Computed values

r2SCAN+rVV10 gives C18H12O4S4 (space group #2) a volume per atom of 11 Å³/atom. When it is measured, the volume is 11.15 Å³/atom (170 K, diffraction).
r²SCAN gives Ag4 O4 S1 (space group #121) a volume per atom of 15 Å³/atom.
r²SCAN gives Hf2RhIrGe2 (space group Pmc21) a volume per atom of 16 Å³/atom.
r2SCAN+rVV10 predicts that Ba2 Mn1 Te5 U1 (space group #36) has a volume per atom of 36 Å³/atom.
r²SCAN gives Cu1 Ga1 Rh1 Zn1 (space group #216) a volume per atom of 13 Å³/atom.
r²SCAN gives SrPtZnAl (space group R3m) a volume per atom of 23 Å³/atom.
r²SCAN gives Al1 Fe5 Ga2 (space group #139) a volume per atom of 13 Å³/atom.
r2SCAN+rVV10 predicts that Rb3VO3S (space group R3c) has a volume per atom of 24 Å³/atom.